Computed values

Formula, Space group, System, measured, Method, Remark, Volume [Å³/atom]
CuFeS2, P-4m2, -, volume = 18.03 Å³/atom (diffraction), MS0, doubtful, 16.7
Eu2O2Se, P-3m1, uniaxial strain ε = +1.5% along [11-20], -, PBEsol, -, 18.1
CdCa2O3, P-3m1, -, -, LDA, -, 12.8
CdPbSe2, P4/mmm, -, -, PBEsol, -, 25.4
Sc2RuAu, P42/mmc, -, -, PBEsol, -, 17.2
Rh5NiMo4Mg2, I4/mmm, -1% (001) biaxial strain, -, PBEsol, -, 14.1
ZrNbC, P-3m1, at 10 GPa, -, PBEsol, -, 14.3
C7H8S, P21, at p = 4 GPa, -, r2SCAN+rVV10, -, 8.4
TaSi4C5, P3m1, -, -, SCAN, -, 11.1
ZrHf2GeO8, I-42m, -, -, r2SCAN, -, 10.8
La4CuO7, C2/m, -1.6% uniaxial strain along [100], -, r2SCAN, -, 15.1
C7H8Se, P21, at p = 1 GPa, -, HSE06+D3(BJ), -, 9.7
Zn5Cd3S6Se2, P3m1, -, -, PET-MAD-S 1.6 (machine-learned potential), -, 22.4
AlCu2W, P4/mmm, -, -, HSE06, -, 13.2
CaAs, Fm-3m, -, CaAs (P-62m): volume = 26.39 Å³/atom (diffraction), PBEsol, -, 26.0
zinc titanium nitride, P3m1, -, -, PBEsol, -, 10.4
In2Ga3Al2P7, R3m, -0.75% uniaxial strain along [1-100], -, MACE-MPA-0 (machine-learned potential), -, 22.4
Mo5AlTi, Fmm2, at p = 3 GPa, -, HSE06, -, 15.2
Fe3Ta2Zr, P4/mmm, "AFM, alternating (100) planes", -, PBEsol, -, 14.4
Ni8As2P, C2/m, +1.6% (001) biaxial strain, -, PBEsol, -, 11.4
BiSn2LaO6, R-3, -, -, r2SCAN, -, 16.7
SnPb4S3Se2, I4/mmm, -, -, MACE-MPA-0 (machine-learned potential), -, 28.1
ordered Ge0.125Si0.875, Cm, -, -, r2SCAN, -, 20.4
Al3Ga4P2As5, R3m, -, -, PET-OMAD-S (machine-learned potential), -, 22.1